With r²SCAN+D3(BJ)-ATM, we obtain for B-V2O5 [C2/c] (+4.5% equibiaxial strain in (010)) a computed minimum direct band gap of 1.798 eV. Experiment gives unstrained V2O5 (Pmmn) a smallest direct gap of 2.3 eV (powder, diffuse reflectance).
With DSH, we obtain for LiCdIrH6 [F-43m] a computed minimum direct band gap of 6.161 eV.
With DFT (LDA), we obtain for Au2HPS4 [P1] a computed minimum direct band gap of 2.356 eV.
Calculations on Ge6SSeTe4 [P3m1] (-1% biaxial strain in the (0001) plane) with rVV10 yield a computed minimum direct band gap of 0.802 eV.